crystal	symmetry	case	lab value	functional	remark	result
C₃NbTiW	P3m1	keeping the NbWSiC₃ lattice	-	HSE06	-	density of states within about 0.2 eV of the Fermi level 0.277 states/eV per atom
N₃TaTiV	P3	-	-	PBEsol	-	elastic constant C33 644.0 GPa; elastic constant C44 154.9 GPa; Poisson's ratio (Hill average) 0.256; longitudinal speed of sound in a polycrystal 7.622 km/s; transverse speed of sound in a polycrystal 4.364 km/s; elastic Debye temperature 667.2 K
CaGeZn₃	P4mm	-	-	PBEsol	-	elastic constant C33 141.5 GPa; elastic constant C44 50.29 GPa; Drude plasma energy (mean over directions) 5.386 eV; Drude plasma energy (in the basal plane) 5.449 eV; Drude plasma energy (along c) 5.257 eV; resistivity times mean free path, ρλ (mean over directions) 15.89 10⁻¹⁶ Ω m²
InAl4SbAs4	Imm2	-	-	optB88-vdW	-	hole mass (harmonic mean over directions) 0.177 m_e
CHfN₂Ta₂	I4mm	-	-	HSE06	-	theoretical band gap 0.00 eV
Au₂STe	Cmc2₁	-	-	PBEsol	-	density 9.811 g/cm³; mean distance to the nearest neighbour 2.514 Å; lattice constant c 8.086 Å; mean distance from the Au site to its first shell of neighbours 2.771 Å
Zn4SSe2Te	I-42m	-3% uniaxial strain along [001]	-	AM05+U	-	energy relative to the unstrained cell 3.122 meV/atom; uniaxial stress, positive in tension -1.438 GPa
Al₄As₃N	Amm2	-	-	HSE06	-	lowest optical phonon at the zone centre (negative if imaginary) 66.52 cm⁻¹
AgBe₂GaSe₄	I-42m	-	-	MACE-MPA-0+D3(BJ) (machine-learned potential)	-	elastic constant C44 31.87 GPa; Poisson's ratio (Hill average) 0.331; longitudinal speed of sound in a polycrystal 4.403 km/s; transverse speed of sound in a polycrystal 2.211 km/s; elastic Debye temperature 269.9 K
Tl3NbO4	Imm2	at 6 GPa	-	GAM	-	mean electronic relative permittivity 5.939; long-wavelength refractive index (mean over directions) 2.437
NPdZn₃	Pm-3m	keeping the PdCu₃N lattice	-	HSE12s+SOC	-	theoretical band gap 0.00 eV
BaO	P6₃/mmc	-	BaO (Fm-3m): band gap = 3.9 eV	HISS	-	theoretical band gap 4.08 eV
HfV3N4	Pmm2	on the lattice of HfNb3N4	-	LDA	-	net moment 0.00 μB/atom
Nb₂PdSi₂	Immm	-0.75% [100] uniaxial strain	-	r²SCAN+rVV10	-	density of states within about 0.2 eV of the Fermi level 0.307 states/eV per atom; energy relative to the unstrained cell 0.655 meV/atom; uniaxial stress, positive in tension -1.781 GPa
B-type O₃Sc₂	-	-	O3Sc2 (Ia-3): volume = 11.89 Å³/atom (296 K, diffraction)	PBEsol	-	volume 10.9 Å³/atom
Al₃MnTiZr₂	P6mm	-	-	LDA+SOC	-	net moment 0.22 μB/atom
MgTiZnGa	Pmmm	-	-	HSE06	-	density of states within about 0.2 eV of the Fermi level 0.317 states/eV per atom; mean Fermi velocity 5.696 10⁵ m/s; shear modulus (Hill average) 63.52 GPa; Young's modulus (Hill average) 154.8 GPa; Poisson's ratio (Hill average) 0.218; longitudinal speed of sound in a polycrystal 5.753 km/s
AlIn₄PSb₄	R3m	-	-	PET-OMAD-S (machine-learned potential)	without LO-TO splitting	top optical phonon 310 cm-1
MgAl2O4	Cmcm	+1.5% uniaxial strain along [100]	-	r2SCAN	-	energy relative to the unstrained cell 2.843 meV/atom; uniaxial stress, positive in tension 7.026 GPa
C15 Cr₂Hf	-	-	-	r2SCAN	without LO-TO splitting	top optical phonon 347 cm-1
AlIn₃N₃Sb	Pmm2	-	-	PBEsol	doubtful	density of states within about 0.2 eV of the Fermi level 0.140 states/eV per atom
SnGe5Se5Te	P3m1	at 1.5 GPa	-	B3LYP	doubtful: it relaxed to a cell whose proportions differ from the given one's by over 8%; without LO-TO splitting	top optical phonon 212 cm-1
AlCl₆Cs₂Li	Fm-3m	(111) in-plane biaxial strain of +1.5%	-	HSE06	-	lattice constant a 10.23 Å; density 3.177 g/cm³; mean distance to the nearest neighbour 2.644 Å; shortest distance from Al to its first shell of neighbours 2.357 Å; longest distance from Al to its first shell of neighbours 2.357 Å; strain normal to the (111) plane -0.650 %
Ca₆S₂Se₃	C2/m	-	-	HSE06	-	volume 26.9 Å³/atom